[AM05] cubic triiron aluminide [Fm-3m]: shear modulus of a randomly oriented polycrystal = 92.7 GPa, E (polycrystalline average) = 240 GPa, aggregate Poisson's ratio = 0.294, stiffness matrix element C11 = 248 GPa, stiffness matrix element C12 = 168 GPa, stiffness matrix element C13 = 168 GPa [experiment: Young's modulus = 140 GPa (DO3, listed for Cr-containing Fe3Al (about 5% Cr, minor Mo, Nb, Zr, B)), C11 = 170.99 GPa (DO3), C12 = 131 GPa (sound velocities)]